Computed values

| Formula | Space group | Functional | Volume [Å³/atom] | experimental value |
|---|---|---|---|---|
| hexagonal Pr3WO6(BO3) | P63 | r²SCAN | 13.3 | - |
| monoclinic Sr5AgO6 | C2/m | r²SCAN | 16.5 | - |
| rhombohedral Pb2EuI6 | R-3m | r²SCAN+rVV10 | 42.8 | - |
| triclinic Li2Sb4S7 | P-1 | r²SCAN+rVV10 | 23.7 | - |
| triclinic CaHf15O31 | P1 | r²SCAN | 11.5 | - |
| orthorhombic NbPdPt2 | Pmmn | r²SCAN | 15.5 | - |
| PmYCl3 | C2/m | r²SCAN+rVV10 | 26.7 | - |
| hexagonal Ba4SrIn5Sn | P-6m2 | r²SCAN | 35.5 | - |
| triclinic C6H7NO2 | P-1 | r²SCAN+rVV10 | 8.5 | volume 9.00 Å³/atom (153 K, diffraction) |
| C10H6Te2 | P-1 | r²SCAN+rVV10 | 12.5 | volume 13.11 Å³/atom (298 K, diffraction) |
| orthorhombic Ta3Ru3Pt2 | Pmmm | r²SCAN | 15.4 | - |
| Sc4MgRuGa2 | R-3m | r²SCAN | 18.8 | - |
| triclinic C12H13NO4S | P-1 | r²SCAN+rVV10 | 9.1 | - |
| tetragonal YPd7As2 | I4/mmm | r²SCAN | 16.9 | - |
| monoclinic Na2USe3 | C2/m | r²SCAN+rVV10 | 25.7 | - |
| Nb3Cu | P4/nmm | r²SCAN | 16.6 | - |